Simulation summary

Calculations on FePtPdNi [R3m, rhombohedral] with PBEsol+DMFT yield a calculated E_gap of 0.0 eV.

With SG4, we obtain for a substitutional antimony impurity at the tellurium site (Sb_Te) (6-fold site) in Bi2Te3-type In2Te3 (1 out of 21) a D(E) averaged from about 0.4 eV below to about 0.4 eV above EF of 0.410 states/eV per atom.

Calculations on a substitutional carbon impurity at the nitrogen site (C_N) (site 4 of 6) in AlB2N3 [Pm, monoclinic] (1 out of 36) with DFT-PBEsol (remark: doubtful: the cell isn't fully relaxed) yield a net spin magnetic moment per cell of 1 Bohr magnetons and a max. atomic spin moment ms of 0.326 Bohr magnetons.

Calculations on Zr6IrBi2 [P-62m, hexagonal] with DFT (r2SCAN) yield a density ρ of 9.429 g/cc, an avg. NN distance rNN of 2.897 Å, a cell length a of 7.981 Å, a c-axis lattice parameter of 3.695 Å and an average distance between Bi and its 9 nearest neighbours of 3.066 Å.

Calculations on a neutral missing sulfur atom (v_S) (site 4 of 4) in Cd5ZnS4Se2 [P3m1, trigonal] (36 atoms/cell) with mBJ yield a calculated max. energy gap near EF of 1.977 eV and a calculated energy gap between occupied and unoccupied states of 1.977 eV.

With hybrid DFT (HSE06), we obtain for HfVO4 [C2/m, monoclinic] a shortest interatomic distance of 1.655 Å.

Calculations on V2WFe [Fm-3m, cubic] with BEEF-vdW (remark: doubtful: the average over energy may be far from the value at the Fermi level itself, and can even change the other way) yield a D(E) averaged from about 0.4 eV below to about 0.4 eV above EF of 0.920 states/eV per atom.

With DFT (r2SCAN), we obtain for a substitutional rhenium impurity at the lutetium site (Re_Lu) in M-type LuTaO4 [C2/c, monoclinic] (1 out of 4) a net spin magnetic moment per cell of 2 Bohr magnetons and a max. atomic spin moment ms of 1.208 Bohr magnetons.

Calculations on ZnAg2SiS4 [Fmm2, orthorhombic] with hybrid DFT (HSE06) yield a calculated E_gap of 2.4 eV. In experiments on ZnAg2SiS4 (Pc), the optical gap is 3.28 eV (at an unstated temperature, by diffuse reflectance spectroscopy).

With DFT (LDA), we obtain for In4Ga2SbP5 [C2/m, monoclinic] a D(E) averaged from about 0.4 eV below to about 0.4 eV above EF of 0.459 states/eV per atom.

With hybrid DFT (HSE06), we obtain for a neutral phosphorus-on-aluminum antisite (P_Al) in In3AlP2As2 [P3m1, trigonal] (32-atom simulation cell, with respect to the elemental phases) (remark: doubtful: it includes the strain energy of another functional's geometry) a formation energy E_f of 3.0 eV.

Calculations on MnCoSb [Fm-3m, cubic] with PBEsol+DMFT yield a maximum long-time d-shell magnetic moment in the paramagnetic phase of 3.652 Bohr magnetons and a largest instantaneous d-electron local moment of 3.774 Bohr magnetons.

Calculations on Cu6MnWSe8 [P-4m2] with hybrid DFT (HSE06) yield a calculated max. energy gap near EF of 0.233 eV, a calculated energy gap between occupied and unoccupied states of 0.000 eV and a max. atomic spin moment ms of 3.906 Bohr magnetons.

With PET-OMAD-S (machine-learned potential), we obtain for ZrNbSi [Pnma, orthorhombic] (remark: without LO-TO splitting) a highest optical phonon frequency at Γ of 378 1/cm.

With DFT (r2SCAN), we obtain for a two-dimensional (2D) nanosheet of ZrSnPtS6 [Cm, monoclinic] (2 monolayers) an ionization potential (IP) of 6.7 eV.

With DFT (r2SCAN), we obtain for Mg6InBi5 [P-1, triclinic] an E_f of -0.1 eV atom⁻¹.

Calculations on Pb substituting for Zn (site 1 of 2) in β-ZnP2 [P21/c] (1 in 16) with DFT (r2SCAN) yield a substitution energy of 3.0 eV.

With AK13, we obtain for a substitutional chlorine impurity at the phosphorus site (Cl_P) in cubic AlP (1 out of 27) a calculated max. energy gap near EF of 2.745 eV and a calculated energy gap between occupied and unoccupied states of 0.209 eV. In experiments on undoped AlP (zinc blende, F-43m), the band gap is 2.43 eV (298 K).

Calculations on B substituting for C in PbCO2Cl [C2/m] (1 in 8) with DFT-PBEsol yield a net spin magnetic moment per cell of 1 Bohr magnetons and a max. atomic spin moment ms of 0.104 Bohr magnetons.

Calculations on a substitutional ruthenium impurity at the iridium site (Ru_Ir) in TiFeIrGa [F-43m, cubic] (1 out of 8) with SCAN+rVV10 yield a calculated max. energy gap near EF of 0.380 eV and a calculated energy gap between occupied and unoccupied states of 0.000 eV.

With SCAN+rVV10, we obtain for HfZrS [Imm2, orthorhombic] (remark: doubtful: it includes the strain energy of another functional's geometry) an E_f of -1.2 eV atom⁻¹.

Calculations on a (100) slab of CaZrV2O8 [I-4m2, tetragonal] (t_film = 3.5 Å) with r2SCAN+D3(BJ)-ATM yield an ionization potential (IP) of 7.4 eV.

With TM, we obtain for RbSbS2 [P-1, triclinic] a calculated E_gap of 2.0 eV.

Calculations on a (001) slab of CaAg2Sn [Pmmn, orthorhombic] (t_film = 10.6 Å) with hybrid DFT (HSE06) yield a vacuum work function of 3.3 eV.